Calculations on the (001) face of tetragonal Pt₄BaB₄ [I4/m] (7.0 Å thick) with r2SCAN+SOC (remark: doubtful: the cells may differ in a second way, such as a distortion that only some of them made, so their differences needn't come from the stated change) yield an electron work function of 3.82 eV.
With r2SCAN+D3(BJ), we obtain for the (010) face of orthorhombic CN [Pnnm] (15.8 Å thick) (remark: doubtful) an electron work function of 4.34 eV.
Calculations on the (0001) surface of Li2ZnSi [P63/mmc] (8.1 Å film) with DFT-PBEsol (remark: doubtful) yield an electron work function of 2.31 eV.
With hybrid DFT (HSE06), we obtain for the (100) face of tetragonal Ga₂Pt₂Ca [P4/nmm] (4.1 Å thick) an electron work function of 3.69 eV.
Calculations on a two-dimensional crystal of Mn₃VTe₈ with BEEF-vdW yield an electron work function of 4.98 eV.
Calculations on the (100) surface of MnZrS3 [P21/m] (13.9 Å film) with DFT (LDA) yield an electron work function of 5.27 eV.
With DFT-PBEsol, we obtain for a (10-10) slab of CoKCl₃ (film thickness ~12 Å, plane indexed on the ordered lattice, Na replacing the outermost K atoms) an electron work function of 5.18 eV.
Calculations on the (11-20) surface of Ag6InAl [R-3] (3.8 Å film) with r2SCAN+SOC yield an electron work function of 4.30 eV.
Calculations on the (100) surface of In5N2P2Sb [I-4m2] (5.9 Å film) with vdW-DF3-opt2 yield an electron work function of 4.60 eV.
Calculations on the (10-10) surface of Y3Rh2NiIn3 [P-62m] (6.4 Å film) with DFT (r2SCAN) yield an electron work function of 3.25 eV.
With DFT (r2SCAN), we obtain for the (0001) face of rhombohedral Pt₃SrBa₃ [R-3] (12.0 Å thick) an electron work function of 1.97 eV.
With DFT (r2SCAN), we obtain for the (110) face of tetragonal ZnAgAu₂ [P4/mmm] (6.3 Å thick) (remark: doubtful) an electron work function of 4.51 eV.
With HSE03, we obtain for the (101) face of tetragonal SnGa₆ [P4/nbm] (9.4 Å thick) an electron work function of 4.22 eV.
With DFT-PBEsol, we obtain for the (010) face of monoclinic Ti₂UO₆ [C2/m] (7.5 Å thick) (remark: doubtful) an electron work function of 3.77 eV.
With DFT-PBEsol, we obtain for the (001) surface of HgCd2 [I4/mmm] (8.7 Å film) an electron work function of 3.80 eV.
Calculations on a two-dimensional crystal of hexagonal VSe₂ [P-6m2] (1L) with DFT (LDA) yield an electron work function of 5.75 eV. Measurements on VSe2 (P-3m1) find a work function of 5 eV (film, 1 layer, 300 K, synchrotron photoemission).
Calculations on the (110) face of tetragonal Ir₈Ti [I4/mmm] (11.5 Å thick) with DFT-PBEsol yield an electron work function of 5.37 eV.
With DFT (r2SCAN), we obtain for the (100) surface of CaPtSiGe2 [I4mm] (13.1 Å film) an electron work function of 4.16 eV.
With DFT-PBEsol, we obtain for the (100) face of orthorhombic BiSc₂SbO₈ [Cmmm] (10.0 Å thick) an electron work function of 7.26 eV.
Calculations on the (001) face of tetragonal RhTi₂ [I4/mmm] (14.5 Å thick) with r2SCAN+D3(BJ)-ATM yield an electron work function of 4.19 eV.
Calculations on the (110) face of cubic ZnRu₂V [Fm-3m] (8.4 Å thick) with vdW-DF-cx yield an electron work function of 4.90 eV.
Calculations on the (11-20) face of pilsenite (Bi₄Te₃) [R-3m] (11.2 Å thick) with DFT-PBEsol yield an electron work function of 4.27 eV.
With DFT-PBEsol, we obtain for the (11-20) face of rhombohedral Al₄AgYGe₂ [R-3m] (8.4 Å thick) an electron work function of 4.23 eV.
Calculations on a (001) film of SrPd4Bi2 (about 11 Å thick (on the ordered crystal's own axes)) with DFT-PBEsol yield an electron work function of 3.94 eV.